formula & space group & system & method & remark & result & measured \\
\hline
Zr$_{16}$CuPb$_{15}$O$_{48}$ & P1 & - & DFT (r2SCAN) & - & ΔH$_{f}$ -2.69 eV per atom & - \\
Ga7Sn8OsF40 & P-1 & - & hybrid DFT (HSE06) & - & computed VBM–CBM gap 2.50 eV & - \\
TiLa$_{15}$Ba$_{8}$O$_{32}$ & C2/m & - & DFT (r2SCAN) & - & bulk modulus B 92 GPa & - \\
CdSb$_{2}$S$_{4}$ & C2/m & - & hybrid DFT (HSE06) & - & computed VBM–CBM gap 1.90 eV & - \\
HfMgO$_{3}$ & R3c & - & the study of doping limits (r2SCAN, against HSE06's band edges) & - & n-type doping limit below the conduction band minimum 1.24 eV; p-type doping limit above the VBM 2.22 eV & - \\
La3Ni & Pnma & - & DFT (r2SCAN) & the magnetic order is undecided & maximum atomic magnetic moment μ$_{max}$ 0.04 Bohr magnetons; magnetisation μ$_{0M}$ 0.04 T; magnitude of the spin polarisation of the Fermi-level density of states 12 % & - \\
MgCaO$_{2}$ (102) surface & Pnma & - & DFT (r2SCAN) & - & IP 4.01 eV & - \\
PdNa$_{2}$Se$_{2}$ & Cmc2$_{1}$ & - & optB86b-vdW & - & volume per atom 22.4 A^3/atom & - \\
In$_{2}$RhCa$_{5}$ & I4/mcm & - & DFT (r2SCAN) & - & volume per atom 29.9 A^3/atom & - \\
Tb10In3Sb3 & P-62m & (10-12) surface & r2SCAN+rVV10 & - & surface energy 1.21 J m-2 & - \\
IrLaSi & P2$_{1}$3 & - & DFT (r2SCAN) & - & volume per atom 22.0 A^3/atom & volume = 21.47 Å³/atom (diffraction) \\
MgLa$_{4}$Si$_{3}$O$_{13}$ & P6$_{3}$ & - & hybrid DFT (HSE06) & - & computed VBM–CBM gap 6.35 eV & - \\
GaHg$_{2}$CuSe$_{4}$ & I-42m & - & HSE06+D3 & - & volume per atom 24.5 A^3/atom & - \\
Sb$_{4}$Te$_{3}$Se$_{3}$ & Cm & - & rev-vdW-DF2 & - & volume per atom 30.2 A^3/atom & - \\
Sc$_{6}$SbS$_{5}$ & C2/m & - & DFT (r2SCAN) & - & shear elastic modulus 55 GPa; Young's modulus (Y) 139 GPa & - \\
γ-Rh$_{2}$SrAs$_{2}$ (116) surface & - & - & DFT (r2SCAN) & - & surface energy 0.76 J m-2 & - \\
AgZn3GaS5 & P1 & - & QSGW & - & computed VBM–CBM gap 3.68 eV & - \\
Ti$_{3}$CdN$_{2}$ & P6$_{3}$/mmc & - & DFT (LDA) & - & theoretical density 6.51 g/cm³; electronic density of states at the Fermi level N(E$_{F}$) 0.31 per eV per atom & - \\
ScPtCd & P-62m & (30-31) surface & DFT (r2SCAN) & - & surface energy 1.17 J m-2 & - \\
Ni3B & Pnma & - & the RPA on formation and cohesion (on r2SCAN's orbitals) & - & energy of formation from the elements within the RPA -0.17 eV per atom; E$_{coh}$ (RPA) 4.76 eV per atom & formation enthalpy = -88.9 kJ/mol (orthorhombic, 298 K) \\
V$_{2}$ZrCaO$_{8}$ & I-4m2 & - & r2SCAN+rVV10 & - & bulk modulus B 152 GPa & - \\
tetragonal SrSnO3 & I4/mcm & - & hybrid DFT (HSE06) & - & computed VBM–CBM gap 3.47 eV & SrSnO3 (Pnma): band gap = 4.1 eV \\
Ga$_{6}$La & P4/nbm & - & DFT (r2SCAN) & - & theoretical density 6.50 g/cm³; signed distance to the hull of all other phases (positive above) 15 meV per atom; crystal binding energy relative to isolated atoms 3.40 eV per atom; electronic density of states at the Fermi level N(E$_{F}$) 0.17 per eV per atom & - \\
Ag2HgSiTe3Se & Cm & - & the study of doping limits (r2SCAN+rVV10, against HSE06's band edges) & - & n-type doping limit below the conduction band minimum 0.40 eV; p-type doping limit above the VBM 0.04 eV & - \\
cubic Gd$_{2}$O$_{3}$ & - & - & hybrid DFT (HSE06) & - & computed VBM–CBM gap 5.15 eV & band gap = 5.4 eV (at an unstated temperature) \\
PtMg$_{2}$Si (0001) surface & P6$_{3}$/mmc & - & RPBE & - & nitrogen adsorption energy calculated with the RPBE functional -0.45 eV & - \\
Hf$_{2}$CN$_{4}$ (01-11) surface & P-3m1 & - & r2SCAN+rVV10 & - & surface energy 1.22 J m-2 & - \\
Sn$_{3}$Nb$_{12}$Ti & Pmmm & compare: mixture & PBEsol against the same mixture relaxed again & - & PBEsol energy relative to the mixture of competing phases 1 meV per atom & - \\
calcium ferrite-type Al$_{2}$MgO$_{4}$ & Pnma & - & G0W0 from r2SCAN & - & computed direct–fundamental quasiparticle gap difference (G₀W₀, electron–hole interaction neglected) 0.00 eV & - \\
Hf3ZrN & Pmn21 & - & DFT (r2SCAN) & - & shear elastic modulus 74 GPa; Young's modulus (Y) 187 GPa & - \\
La2Ni4ZnSb3 & P-4m2 & - & DFT (r2SCAN) & - & magnetic moment per atom 0.00 Bohr magnetons per atom & - \\
Al$_{4}$Hf$_{2}$C$_{5}$ & R-3m & Ne in an interstitial position & DFT (r2SCAN) & - & binding energy E$_{b}$ of one inserted Ne atom -4.33 eV; relaxation volume Ω$_{rel}$ of an interstitial neon atom 8.8 Å3; difference in total cell magnetic moment (with minus without one interstitial Ne atom) 0.00 Bohr magnetons & - \\